First-principles data

r2SCAN gives NbCs2F4 (I4/mmm, No. 139) an atomic volume of 20 Å^3/atom. LDA predicts that Sn2TeSe2S4 (C2) (remark: doubtful: the gap is so narrow that the bands may be inverted) has a hole effective mass m_h* harmonically averaged over directions of 0.465 mₑ. r2SCAN gives FeGa2Te4 (P-42m) (-2.4% uniaxial strain along [001]) (remark: not the ground state) a cell length a of 5.959 Å, a c lattice constant of 6.001 Å, a density of 5.500 g/cm3, a ⟨d_NN⟩ of 2.628 Å, a minimum first-shell distance around Ga of 2.647 Å and a maximum distance from Ga to its first-shell neighbors of 2.647 Å. r2SCAN gives CuMgCsSe2 (Cmme, No. 67) a density of 4.340 g/cm3, a ⟨d_NN⟩ of 2.618 Å, a cell length a of 6.484 Å, a b of 14.73 Å, a c lattice constant of 6.068 Å and a mean distance d_avg of the 6 nearest atoms from the Cs site of 3.787 Å. r2SCAN gives NaBrF2 (P6_3/mmc, No. 194) (under uniaxial strain of -0.5% in the [0001] direction) (remark: without LO-TO splitting) a highest optical phonon frequency at Γ of 521 cm-1. PET-OMAD-S (machine-learned potential) predicts that Zn4Hg3Se7 (I-4m2, No. 119) (remark: without LO-TO splitting) has a highest optical phonon frequency at Γ of 222 cm-1. r2SCAN predicts that ZrTi2Sr3O9 (P-3m1, No. 164) (biaxial ε_∥ = -1.2%, (0001) plane) has a strain-induced change in total energy of 4.024 meV per atom and a mean biaxial stress (tension positive) of -4.292 GPa. rev-vdW-DF2 predicts that Al3Ga4As7 (R3m, No. 160) (remark: doubtful: it includes the strain energy of another functional's geometry) has a ΔH_f of -0.4 eV atom⁻¹. MS0 predicts that NiO (nickel oxide) (R-3m, No. 166) (uniaxially strained by -2.25% along [11-20], zero transverse strain) has a calculated electronic band gap of 2.6 eV. As measured, unstrained NiO (R-3m) has a band gap of 3.5 eV (4 K, optical reflectivity). PET-OMat-S (machine-learned potential) predicts that In2TiO5 (indium titanate) (Cmcm, No. 63) has a K_0 of 148 GPa. PET-OMat-S (machine-learned potential) predicts that WNb2CN2 (Amm2, No. 38) (+4.5% [010]/[001] shear strain) has a lowest optical phonon frequency at Γ (imaginary shown as negative) of 154.9 cm-1. GAM predicts that antiperovskite SnCa3O (under uniaxial strain of -1.5% in the [111] direction) has a strain-induced change in total energy of 2.087 meV per atom and a uniaxial stress (tension positive) of -1.728 GPa. r²SCANh gives MnBaCs2Br6 (P-3m1, No. 164) (in the Cs2SrMnBr6 lattice) a magnetic moment of 0.5 Bohr magnetons per atom. PET-OMAD-S (machine-learned potential) predicts that Ta2Nb2CN (P3m1) has an elastic stiffness constant C44 of 60.01 GPa, a Poisson's ratio ν_H in the Hill approximation of 0.337, a v_L (polycrystal) of 5.352 km s⁻¹, a polycrystalline transverse sound velocity of 2.653 km s⁻¹ and a Debye temperature (elastic) of 372.6 K. PBEsol predicts that Ta2LiNaS4 (P-3m1, No. 164) (biaxial ε_∥ = -0.5%, (0001) plane) has a calculated minimum direct energy gap of 1.537 eV. PET-MAD-S 1.6 (machine-learned potential) gives cubic calcium titanate (remark: without LO-TO splitting) a highest optical phonon frequency at Γ of 585 cm-1. LDA predicts that Ge3Si3C2 (Pmm2, No. 25) has an atomic volume of 15 Å^3/atom. HSE06@PBE predicts that vacancy-ordered double perovskite rubidium hexabromotellurate (in the Cs2TeBr6 lattice) has a calculated minimum direct energy gap of 2.951 eV. HISS predicts that KLi2F3 (Immm) (+1.6% biaxial strain in the (010) plane, other dimensions held) has a calculated minimum direct energy gap of 10.45 eV, a strain-induced change in total energy of 2.062 meV per atom and a mean biaxial stress (tension positive) of 1.722 GPa. r²SCAN+D3(BJ) gives MoSTe (Cm, No. 8) (under uniaxial strain of +3% in the [010] direction) a maximum distance from Mo to its first-shell neighbors of 2.734 Å and an average lateral strain of -0.691 %. r2SCAN predicts that Sn2Pb3SeTe4 (I4mm, No. 107) (uniaxially strained by +2.4% along [100], zero transverse strain) has a strain-induced change in total energy of 4.317 meV per atom and a uniaxial stress (tension positive) of 1.712 GPa. r²SCAN+D3(BJ) predicts that Zr3HfSSe7 (P3m1, No. 156) (remark: without LO-TO splitting) has a highest optical phonon frequency at Γ of 317 cm-1. r2SCAN predicts that Hg3Se2Te (C222) has a ΔH_f of -0.2 eV atom⁻¹. PBEsol predicts that ZnNa2SiTe4 (I-4, No. 82) has an average high-frequency dielectric constant of 6.845 and a mean long-wavelength refractive index of 2.616. optB88-vdW predicts that ZnF2 (zinc fluoride) (R-3m, No. 166) has a calculated minimum direct energy gap of 4.262 eV. Experiment gives ZnF2 (P42/mnm) a band gap of 7.0 eV. HSE06 gives TiVC (P4/nmm) a calculated electronic band gap of 0.0 eV. r²SCAN-L predicts that CaTe2 (I4/mcm, No. 140) has an atomic volume of 31 Å^3/atom. HISS predicts that Ti3NbMoAl (I4/mmm) (remark: without LO-TO splitting) has a highest optical phonon frequency at Γ of 311 cm-1. r2SCAN predicts that SnZr2S3Se3 (P3m1, No. 156) has a calculated minimum direct energy gap of 1.225 eV. LDA predicts that AlZn3Sr2 (Cm, No. 8) has a ΔH_f of -0.2 eV atom⁻¹. HISS+SOC gives Y2SiSe (P4/mmm, No. 123) a N(E) within ~0.2 eV of E_F of 0.135 states/eV per atom. PET-OMAD-S (machine-learned potential) predicts that Nb2Hf2CN (Cmmm, No. 65) has a ΔH_f of -0.9 eV atom⁻¹.